formula, symmetry, system, functional, remark, result, lab value
rhombohedral Ti₅Ta₃C₄, "R3m, No. 160", -, r²SCAN+SOC, "doubtful: the average over energy may be far from the value at the Fermi level itself, and can even change the other way", electronic DOS in a window of about ±0.4 eV centered on the Fermi energy 0.607 states/eV per atom, -
MgRh2, P63/mmc, "(10-10) surface, 13.2 Å film", HSE06, -, work function 3.93 eV, -
epsilon-indium(III) sulfide, -, "point defect Y_In, 1 out of 12", HSE06, doubtful: it includes the strain energy of another functional's geometry, substitution energy E_sub -3.94 eV, -
BaSrCoWO6, F-43m, "neutral O interstitial, 40-atom cell", r2SCAN, not the ground state, electronic DOS in a window of about ±0.4 eV centered on the Fermi energy 0.037 states/eV per atom; spin polarization near the Fermi level -99.67 %; total spin moment ms of the cell 12 μ_B; maximum atom-resolved spin moment 2.663 μ_B, -
orthorhombic Tl₃ClBr₂ (100), "Immm, No. 71", 11.5 Å thick layer, mTASK, -, calculated minimum direct energy gap 4.402 eV, -
triclinic HgAl₂SeTe₃, "P1, No. 1", "point defect Sb_Se, 1 out of 5", TM, -, total spin moment ms of the cell 0.998 μ_B; maximum atom-resolved spin moment 0.275 μ_B, -
post-titanite CaGe₂O₅, -, "point defect Sn_Ca, 1 out of 4", r²SCAN+D3(BJ), doubtful, calculated largest eigenvalue gap in the neighborhood of the Fermi level 1.598 eV, -
rhombohedral Sc₄PtPd₂Zn, "R-3m, No. 166", "point defect Hf_Sc (14-fold site), 1 out of 16", HSE06, doubtful: it includes the strain energy of another functional's geometry, substitution energy E_sub 0.62 eV, -
tetragonal Zr₄WZn₃, "P4/mmm, No. 123", -, MACE-MPA-0 (machine-learned potential), -, ΔEf -0.19 eV per atom, -
Zr4RhGe, I422, "Sn substituting for Ge, 1 in 4", BEEF-vdW, -, electronic DOS in a window of about ±0.4 eV centered on the Fermi energy 1.037 states/eV per atom, -
monoclinic Sc₂NO (010), "C2/c, No. 15", 12.5 Å thick layer, PBEsol, -, work function 2.68 eV, -
tetragonal Ca₂RuIr₃Si₄, "P-4m2, No. 115", "point defect Y_Ca, 1 out of 8", vdW-DF-C09, doubtful: it includes the strain energy of another functional's geometry, substitution energy E_sub -0.81 eV, -
tetragonal tin monosulfide (100), "I4/m, No. 87", 11.1 Å thick layer, MS0, -, conduction band minimum below the vacuum level 3.73 eV, "SnS (orthorhombic (GeS-type, Pnma)): electron affinity = 3.78 eV ((100) face, photoemission plus optical absorption)"
orthorhombic NaLiY₂F₈, "Cmcm, No. 63", "point defect O_F (next to 1 Na and 2 Y), 1 out of 16", r2SCAN, -, calculated largest eigenvalue gap in the neighborhood of the Fermi level 4.678 eV; calculated energy of the lowest unoccupied state relative to the highest occupied state 2.138 eV, -
monoclinic MnAsSe (001), "P2₁/c, No. 14", 5.3 Å thick layer, LDA, -, net magnetization 0.52 μB per atom, -
tetragonal Sr₂ZnGa₄Al₃, "P-4m2, No. 115", "neutral point defect V_Al (5-fold site), 30-site supercell, all Δμ = 0 relative to the elemental phases", HSE06, doubtful: it includes the strain energy of another functional's geometry, defect formation enthalpy ΔHf 1.02 eV, -